With DFT-r2SCAN, we obtain for the (301) surface of Pt8Sb (space group I4/mmm) a ΔE_ads of undissociated H₂O at the r²SCAN level of -0.39 eV.

With the study of adsorption in HSE06+D4 (starting from r2SCAN+rVV10's structures), we obtain for a (011̄11) slab of Ge₃Te₄ (space group R3̄m) a CO adsorption energy (HSE06+D4) of -0.11 eV.

With DFT-r2SCAN, we obtain for YbPdH3 (space group Pm-3m) a mean atomic volume of 10.0 A^3/atom.

With the study of a defect (r2SCAN, against HSE06's band edges), we obtain for an interstitial Na atom in Ru₂Si₃ (space group Pbcn) a mid-gap defect formation energy in the most favourable chemical-potential limit of 3.00 eV and an interstitial E_f at EF = Eg/2 (elemental chemical potential) of 3.00 eV.

With RPBE, we obtain for the (11-20) surface of InAlAs2 (space group R3m) (remark: relaxed again to a volume 10% larger than its try's) a hydrogen adsorption energy calculated with the RPBE functional of 0.57 eV.

Calculations on CdAlPSe (space group R3m) with DFT-HSE06 yield a theoretical minimum vertical gap between the valence and conduction bands of 2.35 eV.

Calculations on a (100) slab of NaSb (space group P2₁/c) with the study of adsorption in HSE06+D4 (starting from r2SCAN+rVV10's structures) yield a CO adsorption energy (HSE06+D4) of -0.27 eV.

Calculations on Ge at the P position in LaP₇ (space group P2₁/c) with the study of a defect (r2SCAN, against HSE06's band edges) yield a mid-gap defect formation energy in the most favourable chemical-potential limit of 0.71 eV.

With DFT-r2SCAN, we obtain for a (110) slab of ScAuRa₂O₄ (space group P4/mmm) a γ_surf of 0.85 J m⁻².

Calculations on AlGaS₃ (space group Pnma) with DFT-r2SCAN yield a hole polaron level above the VBM of 0.91 eV and an energy gain upon hole self-trapping of 0.15 eV.

With DFT-r2SCAN, we obtain for Cu at infinite dilution in Ti₄N (space group Cmmm) a copper heat of solution of 1.03 eV, a solution enthalpy ΔH_sol of Cu at the solid solubility limit of 1.38 eV, a Cu impurity relaxation volume Ω_rel of -4.5 Å³ and a heat of solution at saturation minus that from the element of 0.35 eV.

Calculations on Ti2Ge (space group P-62m) with DFT-r2SCAN yield a G of 81 GPa and an E of 205 GPa.

Calculations on In₂Cu₂SeS₃ (space group C2) with the study of doping limits (r2SCAN, against HSE06's band edges) yield an n-type Fermi-level limit below EC of -0.23 eV and a p-type doping limit above the VBM of -0.15 eV.

Calculations on a (001) slab of Sn₂Al₂La₃ (space group Immm) with DFT-PBEsol yield a γ_surf of 0.61 J m⁻².

With DFT-r2SCAN, we obtain for CaRh2O4 (space group Pnma) an Eb (hydrogenic donor) of 101.0 meV, a donor Bohr radius of 5.6 Å and an effective static dielectric constant seen by a point charge of 12.8.

Calculations on Sc₂SiSe (space group Cmcm) with r2SCAN+rVV10 yield a theoretical band gap of 0.00 eV.

Calculations on a (110) slab of SnTe₅ (space group P2/m) with r2SCAN+rVV10 yield a WF of 4.84 eV.

With the study of adsorption in HSE06+D4 (starting from r2SCAN's structures), we obtain for a (103) slab of MoTa₂ (space group I4/mmm) a ΔE_ads of O (HSE06-D4) of -2.547 eV.

With DFT-r2SCAN, we obtain for CuGd₂BaO₅ (space group Pnma) a ρ_calc of 7.77 g/cm³, an energy relative to competing phases of -13 meV/atom and an atomization energy per atom of 6.04 eV atom⁻¹.

Calculations on a (100) slab of GaTa₄B (space group P4/mcc) with DFT-r2SCAN yield a γ_surf of 2.77 J m⁻².

Calculations on AlMg₈ (space group C2/m) with r2SCAN+rVV10 yield a formation enthalpy of 0.01 eV atom⁻¹.

Calculations on a (011̄8) slab of AlGaAsP (space group R3m) with r2SCAN+rVV10 yield a γ_surf of 1.00 J m⁻².

With DFT-r2SCAN, we obtain for SnCd₂GeN₄ (space group Pmn2₁) a compression modulus of 145 GPa.

Experimentally, V3KO8 (P21/m) has a smallest direct gap of 2.23 eV (powder, diffuse reflectance). Calculations on V₃KO₈ (space group P2₁/m) with DFT-r2SCAN yield a theoretical minimum vertical gap between the valence and conduction bands of 2.48 eV.

With DFT-r2SCAN, we obtain for a (112) slab of CuNiLaSi₂ (space group I4̄m2) (treated as non-magnetic) a γ_surf of 1.37 J m⁻².

Calculations on Sn₂InBi₃Se₈ (space group C2/m) with DFT-HSE06 yield a theoretical minimum vertical gap between the valence and conduction bands of 0.74 eV.

Calculations on W₂LuRbO₈ (space group P3̄m1) with DFT-r2SCAN yield a magnetization M of 0.00 μB per atom.

Calculations on Al at the Te position in TeSeO₄ (space group Ima2) with the study of a defect (r2SCAN, against HSE06's band edges) yield a mid-gap defect formation energy in the most favourable chemical-potential limit of 0.62 eV.

With r2SCAN, against HSE06's band edges, we obtain for an interstitial C atom in ordered Cd₀.₂₅Zn₀.₇₅S (space group P4̄3m) a donor transition level below the conduction band minimum of 1.56 eV, an acceptor ionization energy ΔEA from the valence band edge of 2.31 eV and a depth of the defect's deepest level from the nearer band edge of 1.38 eV.

With r2SCAN+U+rVV10, we obtain for MgNbOF₅·4H₂O (space group P2₁) a formation enthalpy of -2.05 eV atom⁻¹.

Calculations on MgAl2Se4 (space group R-3m) with DFT-HSE06 yield a theoretical minimum vertical gap between the valence and conduction bands of 2.09 eV.

With HSE06 with spin-orbit coupling where it matters, at 300 K, we obtain for Th₂AsON (space group P3m1) a density of states effective mass for electrons mde with the HSE06 hybrid functional of 0.73 m₀.